Simulation summary

| Compound | Symmetry | Method | Cell volume per atom [Å^3/atom] | measured |
|---|---|---|---|---|
| AgSbP2S6 | P-1, triclinic | r²SCAN+rVV10 | 22.2 | - |
| N2H8VF5 | Pnma, orthorhombic | r²SCAN+U+rVV10 | 8.0 | volume = 8.23 Å³/atom (93 K, diffraction) |
| C26H18Br2N2Ni | P-1, triclinic | r²SCAN+rVV10 | 11.0 | - |
| CuRh2Mg3 | P4/mmm, tetragonal | DFT (r2SCAN) | 14.9 | - |
| In5I5Cl | C2/m, monoclinic | r²SCAN+rVV10 | 38.5 | - |
| Rh6La2Sb | C2/m, monoclinic | DFT (r2SCAN) | 18.9 | - |
| PuTl2NaI6 | R3, rhombohedral | r²SCAN+U | 44.7 | - |
| Ca4RuN4 | P-1 | DFT (r2SCAN) | 15.2 | - |
| ThV2O7·2H2O | P-1, triclinic | DFT (r2SCAN) | 11.8 | volume = 11.82 Å³/atom (296 K, diffraction) |
| Rh2GeAs | Pmn2_1, orthorhombic | DFT (r2SCAN) | 15.3 | - |
| Mg2SrSi2 | I4/mmm, tetragonal | DFT (r2SCAN) | 22.6 | - |
| Sn4CuIr | I4/mcm, tetragonal | DFT (r2SCAN) | 20.4 | - |
| RuMn3Ta4 | Pmmm, orthorhombic | DFT (r2SCAN) | 14.5 | - |
| Sr6GaSi2 | Immm | DFT (r2SCAN) | 35.7 | - |
| K5Nb(CN)8 | I-4 | DFT (r2SCAN) | 17.5 | volume = 17.67 Å³/atom (diffraction) |
| Pd9Sc2La | P4/mmm, tetragonal | DFT (r2SCAN) | 16.6 | - |
| Mo2LaO7F | P2/c, monoclinic | DFT (r2SCAN) | 16.5 | - |
| FeHfSb | F-43m, cubic | DFT (r2SCAN) | 19.1 | - |
| C8H11N3O4 | P2_1, monoclinic | r²SCAN+rVV10 | 8.4 | - |
| C7H12NO5P | P-1, triclinic | r²SCAN+rVV10 | 8.6 | - |
| URb2OCl5 | I4mm, tetragonal | r²SCAN+U | 30.3 | - |
| Cm6OsBr10 | P-1 | r²SCAN+rVV10 | 32.7 | - |
| NiFe2Ti | P4/mmm, tetragonal | DFT (r2SCAN) | 12.2 | - |
| IrMg2Ca6 | Fm-3m, cubic | DFT (r2SCAN) | 35.2 | - |
| Al2Ni8Si | C2/m, monoclinic | DFT (r2SCAN) | 10.9 | - |
| Ga10PdBa2 | I4/mmm, tetragonal | DFT (r2SCAN) | 21.0 | - |
| C17H20O3 | P-1, triclinic | r²SCAN+rVV10 | 8.4 | - |
| Pt2Sr3Sb3 | Cmcm, orthorhombic | r²SCAN+rVV10 | 26.4 | - |
| ZnNi14Mn | Amm2, orthorhombic | DFT (r2SCAN) | 10.8 | - |
| EuGe2 | Cmmm, orthorhombic | DFT (r2SCAN) | 23.6 | - |
| Mg3BiSb | P3m1 | r²SCAN+rVV10 | 26.7 | - |
| Ta5Fe | C2/m | DFT (r2SCAN) | 16.8 | - |